First-principles data

compound & space group & system & expt. & theory & remark & ΔE$_{f}$ [eV/atom] \\
\hline
zirconium(IV) nitride (Zr$_{3}$N$_{4}$) & I$\bar{4}$3d & - & - & PET-MAD-S 1.6 (machine-learned potential) & - & -1.61 \\
TiCoNi2Al2 & Amm2 & - & - & GGA-PBEsol & - & -0.56 \\
HfZr$_{2}$SiO$_{8}$ & Pm & - & - & vdW-DF2 & - & -3.49 \\
ordered Ca$_{0.5}$Sr$_{0.5}$SnO$_{3}$ & Amm2 & - & - & MACE-MPA-0 (machine-learned potential) & - & -2.30 \\
VSiC$_{2}$ & P6$_{3}$mc & - & - & PET-OMat-S (machine-learned potential) & - & 0.07 \\
Ga$_{2}$SbI & P$\bar{6}$m2 & - & - & rev-vdW-DF2 & - & -0.11 \\
CdHgTe2 & P3m1 & - & - & GGA-PBE & - & -0.30 \\
pyrite-type platinum diarsenide & - & - & formation enthalpy = -175.7 kJ/mol (powder, 298 K, torsion effusion decomposition pressures) & GGA-PBEsol & - & -0.55 \\
YGa$_{2}$N$_{3}$ & Cmcm & - & - & r2SCAN meta-GGA & - & -0.63 \\
MoTiC$_{2}$ & P3m1 & - & - & GGA-PBEsol & - & -0.10 \\
NbAlN$_{2}$ & P3m1 & - & - & DFT-LDA & doubtful: it includes the strain energy of another functional's geometry & -1.16 \\
BaEu2MoO6 & Fm-3m & - & - & PBE+U & - & -2.58 \\
Hf2NbN3 & Cmmm & - & - & r2SCAN+rVV10 & doubtful: it includes the strain energy of another functional's geometry & -1.77 \\
ZrPdGe$_{2}$Si$_{2}$ & C2 & - & - & GGA-PBEsol & - & -0.30 \\
ordered CdS$_{0.5}$Se$_{0.5}$ & P4/mmm & - & - & r2SCAN+rVV10 & doubtful: it includes the strain energy of another functional's geometry & -0.69 \\
Mo$_{3}$NiB$_{3}$ & Cmcm & - & - & GGA-PBE & - & -0.50 \\
ordered Mo$_{0.5}$W$_{0.5}$S$_{2}$ & P$\bar{3}$m1 & - & - & DFT-LDA & - & -1.06 \\
cubic cesium lead chloride & Pm$\bar{3}$m & - & - & r2SCAN meta-GGA & - & -1.75 \\
WMo$_{2}$VS$_{8}$ & P$\bar{6}$m2 & - & - & PBE+D3(BJ) & - & -0.99 \\
TiTaSi$_{4}$ & P2$_{1}$/m & 33% unlike-species pairs, P21/m ordering & - & PET-OMat-S (machine-learned potential) & - & -0.44 \\
K$_{3}$Ag$_{3}$P$_{2}$ & Pmmm & - & - & SevenNet-0 (machine-learned potential) & - & 0.09 \\
WCo$_{3}$Si$_{4}$ & R3 & - & - & SevenNet-l3i5 (machine-learned potential) & - & -0.46 \\
MoTeO6 & Pmn21 & - & - & DFT-LDA & doubtful: it includes the strain energy of another functional's geometry & -1.46 \\
K$_{3}$LaBr$_{6}$ & Fm$\bar{3}$m & - & - & GGA-PBEsol & - & -1.88 \\